Measurements on unstrained Rh2CuSe4 (Fd-3m) find a band gap of 0 eV (a metal, no gap). Within GGA-PBEsol, selenospinel Rh₂CuSe₄ ((110) plane strained biaxially by -1%) is found to have a computed bandgap of 0.00 eV. Within PET-OMat-S (machine-learned potential), kyawthuite (bismuth antimonate) (under biaxial strain of +2% in the (001) plane, other dimensions fixed) is found to have an elastic strain energy of 8.464 meV per atom and an average in-plane stress (tensile positive) of 4.616 GPa. Within GGA-PBE, tetragonal SnTiBa₂O₆ [P4mm] ((001) plane strained biaxially by -1%) is found to have an elastic strain energy of 2.673 meV per atom and an average in-plane stress (tensile positive) of -2.936 GPa. monoclinic Si₅GeN₈ [Pm] (-2.4% strain applied along the [010] axis) was studied in mBJ, where its computed bandgap equals 5.53 eV. SiGe [Pmma] was studied in HSE06@PBE, where its computed lowest direct bandgap equals 1.167 eV. hexagonal Hf₅Cd [P6̄2m] was studied in SevenNet-0 (machine-learned potential), where its frequency of the lowest Γ-point optical mode (negative values denote imaginary frequencies) equals 41.34 cm^-1. Within rev-vdW-DF2, Sn2Ge2SeS2Te [Pm] (+1.6% uniaxial strain along [001]) is found to have a hole effective mass (harmonic mean over directions) of 0.420 m₀, an elastic strain energy of 0.812 meV per atom and a stress along the uniaxial loading direction (positive for tension) of 0.703 GPa. TaSbO5 [Pm] was studied in GGA-PBE, where its mass density equals 6.459 g cm⁻³, its mean distance to the closest neighbouring atom equals 1.936 Å, its lattice parameter a equals 3.891 Å, its b lattice parameter equals 3.854 Å, its unit-cell parameter c equals 6.798 Å and its conventional-cell β equals 105.2 deg. tetragonal AlCu₂Hf [P4mm] was studied in PET-OMat-S (machine-learned potential), where its elastic constant C44 equals 72.11 GPa and its Poisson's ratio from the Hill-averaged bulk and shear moduli equals 0.334. When CsBr (Pm-3m) at ambient pressure is measured, the band gap is 7.3 eV. Within HSE06@PBE, CsCl-type cesium bromide [Pm3̄m] (under 1.5 GPa) is found to have a computed lowest direct bandgap of 5.838 eV. Within GGA-PBEsol, rhombohedral Zr₃HfCN₃ [R3m] (+0.5% strain applied along the [11̄00] axis) is found to have a mean density of states in a window of roughly ±0.2 eV centred on EF of 0.305 states/eV per atom, an elastic strain energy of 0.331 meV per atom and a stress along the uniaxial loading direction (positive for tension) of 1.882 GPa. Within PBE0@PBE, Na2HCl [R-3m] (-1.6% biaxial strain in the (0001) plane) is found to have a computed lowest direct bandgap of 6.010 eV.